Calculated properties

v2-sregTM predicts that MnGa4 in Im-3m (+4.5% shear strain between [110] and [001]) (remark: not the ground state) has a density of states within about 0.2 eV of the Fermi level of 0.311 states/eV per atom, a spin polarisation near the Fermi level of 56.00 % and a largest spin moment on one atom of 0.887 μB. In the lab, unstrained MnGa4 (cubic PtHg4 type, Im-3m) shows an ordered moment of 0.8 μB (for Mn, 1.5 K, neutron powder diffraction).
MS-B86bl predicts that SrRuFeP2 in I-4m2 has a density of states within about 0.2 eV of the Fermi level of 0.451 states/eV per atom.
WC gives AuSn in P2_1/m a density of states within about 0.2 eV of the Fermi level of 0.406 states/eV per atom and a mean Fermi velocity of 9.597 10⁵ m/s.
DFT (PBEsol) gives Ru2B3 in P63/mmc (-1% biaxial strain in the (11-20) plane) a density of states within about 0.2 eV of the Fermi level of 0.193 states/eV per atom, an energy relative to the unstrained cell of 4.176 meV/atom and a mean in-plane stress, positive in tension of -7.088 GPa.
r2SCAN meta-GGA predicts that Zn2LaAuTe4 in P2/m (at 3 GPa) (remark: doubtful: the cell's symmetry or starting geometry may have kept it from a lower structure) has a density of states within about 0.2 eV of the Fermi level of 0.199 states/eV per atom.
r2SCAN meta-GGA predicts that Ag3InSn2 in P6/mmm has a density of states within about 0.2 eV of the Fermi level of 0.336 states/eV per atom, a shear modulus (Hill average) of 15.46 GPa, a Young's modulus (Hill average) of 42.90 GPa, an elastic constant C11 of 95.80 GPa, an elastic constant C12 of 54.06 GPa and an elastic constant C13 of 47.72 GPa.
LAK gives In3BN2As2 in Pmm2 a density of states within about 0.2 eV of the Fermi level of 0.391 states/eV per atom.
r2SCAN+rVV10 predicts that HfNbZn6 in P4/mmm has a density of states within about 0.2 eV of the Fermi level of 0.456 states/eV per atom.
DFT-LDA predicts that CoNiAgCu in Pmm2 has a density of states within about 0.2 eV of the Fermi level of 1.226 states/eV per atom, a mean Fermi velocity of 2.309 10⁵ m/s, a spin polarisation near the Fermi level of -69.81 % and a largest spin moment on one atom of 1.612 μB.
DFT (PBEsol) predicts that Lu3Zn4Si2 in P-62m has a density of states within about 0.2 eV of the Fermi level of 0.343 states/eV per atom, a shear modulus (Hill average) of 71.04 GPa, a Young's modulus (Hill average) of 171.7 GPa, an elastic constant C11 of 173.8 GPa, an elastic constant C12 of 50.24 GPa and an elastic constant C13 of 64.72 GPa.
DFT-LDA gives A15 V3Si in Pm-3n a density of states within about 0.2 eV of the Fermi level of 1.567 states/eV per atom.
DFT (PBEsol) predicts that U3Si2Ge2 in I4/mmm has a density of states within about 0.2 eV of the Fermi level of 1.605 states/eV per atom.
r2SCAN meta-GGA gives C54 TiGe2 (+1% biaxial strain in the (010) plane, other dimensions held) a density of states within about 0.2 eV of the Fermi level of 0.345 states/eV per atom, an energy relative to the unstrained cell of 3.608 meV/atom and a mean in-plane stress, positive in tension of 3.498 GPa.
TPSS predicts that ScSbS in P4/nmm has a density of states within about 0.2 eV of the Fermi level of 0.105 states/eV per atom.
MGGAC gives Fe2CrCSn in P4/mmm (-1% biaxial strain in the (001) plane) a density of states within about 0.2 eV of the Fermi level of 0.667 states/eV per atom, a spin polarisation near the Fermi level of -42.59 % and a largest spin moment on one atom of 2.155 μB.
HSE06 hybrid DFT predicts that Sc4As2PSe in P4/mmm has a density of states within about 0.2 eV of the Fermi level of 0.182 states/eV per atom, a shear modulus (Hill average) of 66.34 GPa, a Young's modulus (Hill average) of 162.1 GPa, an elastic constant C11 of 217.0 GPa, an elastic constant C12 of 36.79 GPa and an elastic constant C13 of 37.10 GPa.
WC predicts that Cd2SeTe in P4/nmm (+3% uniaxial strain along [100]) has a density of states within about 0.2 eV of the Fermi level of 0.376 states/eV per atom.
HSE06 hybrid DFT gives Sc2SiSe in R-3m a density of states within about 0.2 eV of the Fermi level of 0.133 states/eV per atom.
r2SCAN meta-GGA gives CoIrNi2Cu2 in C2/m a density of states within about 0.2 eV of the Fermi level of 0.829 states/eV per atom, a spin polarisation near the Fermi level of -50.56 % and a largest spin moment on one atom of 2.013 μB.
AM05 gives HfCoNiSi2 in Cccm (+2.4% biaxial strain in the (001) plane) a density of states within about 0.2 eV of the Fermi level of 0.625 states/eV per atom.
rev-vdW-DF2 gives BaAg2ZnPb in Imm2 a density of states within about 0.2 eV of the Fermi level of 0.394 states/eV per atom.
HSE06 hybrid DFT gives PtAg6 in I4/mmm a density of states within about 0.2 eV of the Fermi level of 0.236 states/eV per atom.
r2SCAN-L gives Sc2TeN in P4/mmm a density of states within about 0.2 eV of the Fermi level of 0.380 states/eV per atom and a mean Fermi velocity of 5.790 10⁵ m/s.
mTASK predicts that beta-Sn in I4_1/amd (+6.75% shear strain between [110] and [001]) has a density of states within about 0.2 eV of the Fermi level of 0.409 states/eV per atom and a mean Fermi velocity of 14.29 10⁵ m/s.
r2SCAN meta-GGA predicts that Si2CGe in Pmc2_1 (-1.5% biaxial strain in the (100) plane, other dimensions held) has a density of states within about 0.2 eV of the Fermi level of 0.053 states/eV per atom, an energy relative to the unstrained cell of 7.679 meV/atom and a mean in-plane stress, positive in tension of -5.590 GPa.
MS2 gives Ti6C in P-31m a density of states within about 0.2 eV of the Fermi level of 0.711 states/eV per atom.
HSE06 hybrid DFT predicts that HfZrIr2Co2In2 in P-4m2 has a density of states within about 0.2 eV of the Fermi level of 0.265 states/eV per atom, a spin polarisation near the Fermi level of 81.78 % and a largest spin moment on one atom of 1.676 μB.
r2SCAN meta-GGA gives LiK2F6 in P-62m (remark: doubtful: a missing or small moment may come from starting with too little spin, or none) a density of states within about 0.2 eV of the Fermi level of 1.806 states/eV per atom.
DFT (PBEsol) gives La6In2AlGe in F222 a density of states within about 0.2 eV of the Fermi level of 0.806 states/eV per atom.
DFT (PBEsol) predicts that HfCr3Al2C2 in P3m1 has a density of states within about 0.2 eV of the Fermi level of 0.651 states/eV per atom, a shear modulus (Hill average) of 126.6 GPa, a Young's modulus (Hill average) of 307.3 GPa, an elastic constant C11 of 341.3 GPa, an elastic constant C12 of 85.38 GPa and an elastic constant C13 of 109.8 GPa.
DFT (PBEsol) gives Ce3Ni2B2N3 in I4/mmm (-0.5% biaxial strain in the (001) plane) a density of states within about 0.2 eV of the Fermi level of 1.031 states/eV per atom, an energy relative to the unstrained cell of 0.604 meV/atom and a mean in-plane stress, positive in tension of -1.867 GPa.
DFT-LDA predicts that Li2CdSn in Fm-3m (on the lattice of Li2CdGe) has a density of states within about 0.2 eV of the Fermi level of 0.271 states/eV per atom, a mean Fermi velocity of 10.22 10⁵ m/s, a shear modulus (Hill average) of 42.26 GPa, a Young's modulus (Hill average) of 108.9 GPa, an elastic constant C11 of 111.7 GPa and an elastic constant C12 of 72.77 GPa.